First-principles data

Task: estimate the r2SCAN+rVV10 result for C6H22B10Ge2 (space group P2/c).
Answer: volume per atom 9 Å^3/atom
When C6H22B10Ge2 (P2/c) is measured, the volume is 9.99 Å³/atom (298 K, diffraction).

Q: What does DFT (r2SCAN) give for SrAu$_{3}$In$_{4}$ (space group P4/mmm) (remark: metallic, and in good metals electrons carry most of the heat)?
A: The bulk/shear modulus ratio is 3.10, the speed of sound (longitudinal) is 3.21 km/s, the v$_{t}$ is 1.53 km/s, the average acoustic velocity is 1.72 km/s, the characteristic Debye temperature Θ is 176 K and the amorphous limit of the lattice thermal conductivity is 0.41 W m-1 K-1.

Q: What does r2SCAN+rVV10 give for CaP$_{15}$ (space group P-1) (remark: metallic, and in good metals electrons carry most of the heat)?
A: The bulk/shear modulus ratio is 1.58, the speed of sound (longitudinal) is 4.84 km/s, the v$_{t}$ is 2.84 km/s, the average acoustic velocity is 3.15 km/s, the characteristic Debye temperature Θ is 343 K and the amorphous limit of the lattice thermal conductivity is 0.78 W m-1 K-1.

Task: estimate the DFT (r2SCAN) result for TiVSe$_{3}$ (space group R-3).
Answer: bulk modulus 73 GPa

Task: estimate the hybrid DFT (HSE06) result for C9H16B9CoP2 (space group P-1).
Answer: calculated E$_{g}$ (direct) 2.89 eV and calculated band gap including spin-orbit coupling 2.85 eV

Q: What does r2SCAN+rVV10 give for La$_{5}$GeS$_{4}$ (space group I4/m)?
A: The enthalpy of formation is -2.2 eV per atom.

Q: What does DFT (r2SCAN) give for Sc$_{2}$Pd$_{3}$Ga (space group P-3m1)?
A: The occupation n_3d per Sc atom is 1.7, the mean energy of the filled scandium 3d states measured from the Fermi level is -2.68 eV, the occupation n_4d per Pd atom is 9.3, the mean energy of the filled palladium 4d states measured from the Fermi level is -3.66 eV, the occupation n_4s per Ga atom is 1.2 and the mean energy of the filled gallium 4s states measured from the Fermi level is -6.86 eV.

Task: estimate the DFT (r2SCAN) result for Ti$_{4}$NiRh (space group P4/mmm).
Answer: enthalpy of formation -0.5 eV per atom